Simulation summary

LaGe (Cmcm), (100) surface, 11.3 Å film
functional: r2SCAN
work function: 3.43 eV

tetragonal ordered PbSe₀.₃₇₅Te₀.₆₂₅ (P-4m2), neutral point defect Teᵢ, 32-atom supercell
functional: r2SCAN+rVV10
calculated max. energy gap near E_F: 0.527 eV
calculated gap between the highest occupied and lowest unoccupied levels: 0.527 eV

Cr2Hf2C3 (P-1), Co substituting for Cr, 1 in 10
functional: PBEsol
substitutional energy: 0.70 eV

ZrSnS4 (P21)
functional: HSE12
calculated VBM–CBM gap: 1.79 eV

pentlandite Co₈FeS₈, neutral point defect V_S (5-fold site), 34-atom supercell
functional: PBEsol+DMFT
highest long-lived on-site d-electron moment in the paramagnetic (PM) phase: 0.513 μB
maximum instantaneous local moment of a d shell: 1.690 μB

tetragonal Ca₃Sr₄ (I4/mmm)
functional: optB88-vdW
remark: doubtful: it includes the strain energy of another functional's geometry
formation energy from the elements: 0.03 eV/atom

BaLa8Ir4 (P-1), neutral N interstitial, 26-atom cell
functional: r2SCAN
density of states within about 0.4 eV of the Fermi energy: 0.768 states/eV per atom

Ta3Nb4Mn (P4/mmm), (110) surface, 4.5 Å film
functional: HSE06
remark: doubtful: the cells may be in different spin or electronic states, so their differences needn't come from the stated change
work function: 4.52 eV

hexagonal Sc₆Sb₂P (P-62m)
functional: r2SCAN+D3(BJ)-ATM
density of states within about 0.4 eV of the Fermi energy: 1.049 states/eV per atom

WRh3Al2 (P4/mmm)
functional: PBEsol
second-order elastic constant C33: 357.3 GPa
second-order elastic constant C44: 162.3 GPa
polycrystalline Poisson's ratio ν (Hill average): 0.265
longitudinal sound speed in the polycrystalline material: 6.203 km/s
speed of sound (shear waves, polycrystal): 3.508 km/s
Debye temperature (elastic): 487.5 K

monoclinic Cs₄HClBr₂ (P2/m), point defect S_Cl, sublattice concentration 1/4
functional: r2SCAN
lattice constant a: 8.675 Å
unit-cell edge length b: 5.006 Å
cell length c: 8.614 Å
mean dopant-site bond length (CN = 6): 3.530 Å
atomic volume change ΔΩ/Ω_0: 0.626 %

tetragonal Mo₈W(101) slab (I4/mmm), thickness t = 8.9 Å
functional: HISS
calculated VBM–CBM gap: 0.00 eV

tetragonal CuIrMg₄ (P4/mmm), neutral point defect Mg_Cu, 24-atom supercell
functional: r2SCAN+SOC
density of states within about 0.4 eV of the Fermi energy: 0.272 states/eV per atom

rhombohedral BiSn₂Au(11-20) slab (R-3m), thickness t = 6.4 Å
functional: PET-OMat-S (machine-learned potential)
surface energy γ: 0.49 J/m²

rhombohedral CuRbCs₄Sb₂(11-20) slab (R-3m), thickness t = 12.7 Å
functional: HSE06
valence band maximum below the vacuum level: 2.23 eV

tetragonal SnSr₂O₄ (P4₂/ncm), point defect Mg_Sr, sublattice concentration 1/8
functional: CAM-B3LYP
calculated max. energy gap near E_F: 7.477 eV
calculated gap between the highest occupied and lowest unoccupied levels: 7.477 eV
measured: undoped SnSr2O4 (Cmce): optical gap 4.6 eV (roughly, at an unstated temperature, by optical absorption)